Computed values

[PET-OMat-S (machine-learned potential)] Sc2GeS (R-3m): cell volume per atom = 19.5 Å³ per atom
[PET-OMat-S (machine-learned potential)] Ba2MnZn2Sb2O2 (I4/mmm): cell volume per atom = 22.3 Å³ per atom
[PET-OMAD-S (machine-learned potential)] V3PtN (Pm-3m): cell volume per atom = 11.7 Å³ per atom
[r2SCAN meta-GGA] PbSnSe2 (R3m): cell volume per atom = 29.8 Å³ per atom
[optB86b-vdW] TaRhCoZn (I-4m2), at 10 GPa: cell volume per atom = 13.1 Å³ per atom
[HSE12s+SOC] NbW2TiC4 (Cmm2): cell volume per atom = 10.6 Å³ per atom
[OFR2] Hf3Fe2Ni (P4/mmm), uniaxial strain ∥ [100]: +2%: cell volume per atom = 15.2 Å³ per atom
[DFT-LDA] CeFeGe3 (I4mm), uniaxial strain ∥ [001]: +2%: cell volume per atom = 17.4 Å³ per atom
[PET-MAD-S 1.6 (machine-learned potential)] InNbF6 (Fm-3m): cell volume per atom = 25.9 Å³ per atom
[DFT (PBEsol)] MgSn2P2 (Cmc21): cell volume per atom = 23.8 Å³ per atom
[vdW-DF2] Ga6N2P3As (P3m1): cell volume per atom = 19.6 Å³ per atom
[optB88-vdW] PbZn3S4 (P-43m): cell volume per atom = 23.9 Å³ per atom
[DFT (PBEsol)] TaVWSi6 (Fmm2): cell volume per atom = 13.5 Å³ per atom
[GFN1-xTB (tight binding)] Ge5Si (I-4m2): cell volume per atom = 23.9 Å³ per atom
[r2SCAN meta-GGA] YInN2 (I-42d): cell volume per atom = 16.9 Å³ per atom
[r2SCAN+D3(BJ)-ATM] In5P2As2Sb (Cm), -0.8% uniaxial strain along [100]: cell volume per atom = 28.1 Å³ per atom
[r2SCAN meta-GGA] Sn5Si2C (P3m1), at 2 GPa: cell volume per atom = 25.4 Å³ per atom
[DFT (PBEsol)] Ba4Cu (Pm-3m): cell volume per atom = 50.8 Å³ per atom
[GAM] BaSrLaRuO6 (R3) (remark: not the ground state): cell volume per atom = 15.9 Å³ per atom
[MACE-MPA-0 (machine-learned potential)] K2TaNbO6 (Imm2): cell volume per atom = 13.4 Å³ per atom
[DFT (PBEsol)] CaMg3H4As4 (P2): cell volume per atom = 18.3 Å³ per atom
[r2SCAN+D3(BJ)] carborundum (SiC) (Cmmm), at 9 GPa: cell volume per atom = 13.3 Å³ per atom [observed: SiC (R3m) at ambient pressure: volume 10.33 Å³/atom (diffraction)]
[HSE06 hybrid DFT] δ-Pd2Al3 (P-3m1), at 4.5 GPa: cell volume per atom = 15.4 Å³ per atom
[DFT (PBEsol)] Cs2AsCl5 (I4mm): cell volume per atom = 33.7 Å³ per atom
[r2SCAN meta-GGA] W2Ni (I4/mcm): cell volume per atom = 14.0 Å³ per atom
[DFT (PBEsol)] CaScLiS3 (C2/m): cell volume per atom = 18.8 Å³ per atom
[r2SCAN meta-GGA] SrAl4S7 (C2/c): cell volume per atom = 24.4 Å³ per atom
[DFT-LDA] Cs2ScInI4Br2 (P-1): cell volume per atom = 39.2 Å³ per atom
[DFT (PBEsol)] Ni5Ag (P4/mmm): cell volume per atom = 11.5 Å³ per atom
[r2SCAN+rVV10] Na4CaSb2 (R-3m): cell volume per atom = 28.1 Å³ per atom
[HSE06 hybrid DFT] La2IrAg (R3m): cell volume per atom = 29.6 Å³ per atom
[PET-MAD-S 1.6 (machine-learned potential)] Ta6CN5 (P-31m): cell volume per atom = 10.7 Å³ per atom